Simulation summary

Cs$_{4}$Ba$_{3}$Na$_{5}$ (Amm2) / LDA / density 2.630 g/cm3 / mean nearest-neighbour (NN) spacing 3.959 angstrom / lattice parameter a 12.54 angstrom / lattice parameter b 7.879 angstrom / lattice parameter c 13.53 angstrom / average distance from Ba to its 6 nearest neighbors 3.960 angstrom
Y2TaNbO8 (P2) / r2SCAN / density 6.542 g/cm3 / mean nearest-neighbour (NN) spacing 1.974 angstrom / lattice parameter a 5.115 angstrom / lattice parameter b 5.447 angstrom / lattice parameter c 5.311 angstrom / interaxial angle β in the conventional cell 96.14 deg
Si$_{2}$GeN$_{4}$ (P2$_{1}$/m) / PBEsol / density 3.959 g/cm3 / mean nearest-neighbour (NN) spacing 1.749 angstrom / lattice parameter a 7.742 angstrom / lattice parameter b 2.965 angstrom / lattice parameter c 7.773 angstrom / interaxial angle β in the conventional cell 119.6 deg
Nb$_{3}$O$_{7}$F (Cmmm) / PBE / density 5.026 g/cm3 / mean nearest-neighbour (NN) spacing 1.979 angstrom / lattice parameter a 6.505 angstrom / lattice parameter b 10.78 angstrom / lattice parameter c 3.862 angstrom / average distance from Nb to its 6 nearest neighbors 2.018 angstrom; vs expt.: density = 4.37 g/cm³ (orthorhombic, calculated from X-ray cell), a = 20.677, b = 3.832, c = 3.924 Å (powder X-ray diffraction, on the paper's own axes)
ordered Sc$_{0.25}$In$_{0.75}$N (Pm$\bar{3}$m) / r2SCAN / density 7.452 g/cm3 / mean nearest-neighbour (NN) spacing 2.315 angstrom / lattice parameter a 4.630 angstrom / average distance from In to its 6 nearest neighbors 2.315 angstrom / average distance from Sc to its 6 nearest neighbors 2.315 angstrom
K$_{2}$RbBi (Fm$\bar{3}$m) / r2SCAN / density 3.774 g/cm3 / mean nearest-neighbour (NN) spacing 3.762 angstrom / lattice parameter a 8.688 angstrom / average distance from Rb to its 8 nearest neighbors 3.762 angstrom / average distance from K to its 8 nearest neighbors 3.762 angstrom
ordered Si$_{1.5}$Sn$_{0.5}$C (P321) / r2SCAN / density 4.288 g/cm3 / mean nearest-neighbour (NN) spacing 1.923 angstrom / lattice parameter a 5.959 angstrom / lattice parameter c 5.716 angstrom / average distance from Sn to its 4 nearest neighbors 2.454 angstrom / average distance from C to its 4 nearest neighbors 1.938 angstrom
L12 Ag$_{3}$Au (Pm$\bar{3}$m) / LDA / density 13.37 g/cm3 / mean nearest-neighbour (NN) spacing 2.838 angstrom / lattice parameter a 4.013 angstrom / average distance from Ag to its 12 nearest neighbors 2.838 angstrom / average distance from Au to its 12 nearest neighbors 2.838 angstrom
ThScAs2 (P4/mmm) / r2SCAN / density 7.175 g/cm3 / mean nearest-neighbour (NN) spacing 2.902 angstrom / average distance from Th to its 6 nearest neighbors 2.912 angstrom / average distance from Sc to its 6 nearest neighbors 2.912 angstrom
BiCl$_{2}$F (P4/mmm) / r2SCAN / density 3.773 g/cm3 / mean nearest-neighbour (NN) spacing 2.477 angstrom / average distance from F to its 2 nearest neighbors 2.251 angstrom / average distance from Cl to its 2 nearest neighbors 2.702 angstrom
ZnCdO2 (P-4m2) / PBE / density 5.981 g/cm3 / mean nearest-neighbour (NN) spacing 2.069 angstrom / average distance from Zn to its 4 nearest neighbors 2.019 angstrom / average distance from Cd to its 4 nearest neighbors 2.221 angstrom
ordered Sn$_{0.5}$Si$_{0.375}$Ge$_{0.125}$ (Cm) / PBE / density 4.641 g/cm3 / mean nearest-neighbour (NN) spacing 2.523 angstrom / lattice parameter a 15.93 angstrom / lattice parameter b 4.311 angstrom / lattice parameter c 7.437 angstrom / interaxial angle β in the conventional cell 117.7 deg
Ta$_{2}$CuPtAl$_{4}$ (Cmmm) / PBE / density 9.511 g/cm3 / mean nearest-neighbour (NN) spacing 2.743 angstrom / average distance from Cu to its 12 nearest neighbors 2.827 angstrom / average distance from Pt to its 12 nearest neighbors 2.826 angstrom
SnSi3S8 (C2) / PBE / density 2.548 g/cm3 / mean nearest-neighbour (NN) spacing 2.174 angstrom / lattice parameter a 8.165 angstrom / lattice parameter b 8.930 angstrom / lattice parameter c 8.214 angstrom / interaxial angle β in the conventional cell 90.11 deg
ordered SrSe$_{0.75}$S$_{0.25}$ (Pm$\bar{3}$m) / PBEsol / density 4.421 g/cm3 / mean nearest-neighbour (NN) spacing 3.075 angstrom / lattice parameter a 6.151 angstrom / average distance from Se to its 6 nearest neighbors 3.075 angstrom / average distance from S to its 6 nearest neighbors 3.075 angstrom
ordered Sn$_{0.5}$Si$_{0.5}$O$_{2}$ (Pnc2) / PBEsol / density 5.951 g/cm3 / mean nearest-neighbour (NN) spacing 1.793 angstrom / lattice parameter a 4.872 angstrom / lattice parameter b 4.470 angstrom / lattice parameter c 5.402 angstrom / average distance from Sn to its 6 nearest neighbors 2.047 angstrom